Computed values

Within PBEsol+U, HfMn2O6 (P-31m) (remark: not the ground state) is found to have a net magnetic moment μ of 0.7 μ_B/atom.
Sc3In3Ga2N8 (P2/m) was studied in r2SCAN meta-GGA, where its cell volume per atom equals 11 Å³ per atom.
InN (F-43m) was studied in SOGGA11, where its cell volume per atom equals 16 Å³ per atom. In the lab, InN (P63mc) shows a volume of 15.39 Å³/atom (diffraction).
MoNW (P4/nmm, no. 129) was studied in WC, where its N(E) within ~0.2 eV of EF equals 0.422 states/eV per atom.